When NiAs-type chromium monoantimonide is calculated with revTPSS, the volume is 20 Å³/atom. Measurements on CrSb (P63/mmc) find a volume of 19.88 Å³/atom (diffraction). When TmMn2O6 (P-31m) is calculated with r²SCAN, the contrast of the reflectance between polarisations at 633 nm is 4 points, the mean ε2 of the transitions between bands from 800 to 2500 nm is 3.9, the mean absorption of a small sphere in water from 700 to 1350 nm is 5.2 μm² per μm³ and the mean absorption of a small sphere in water from 400 to 700 nm is 2.3 μm² per μm³.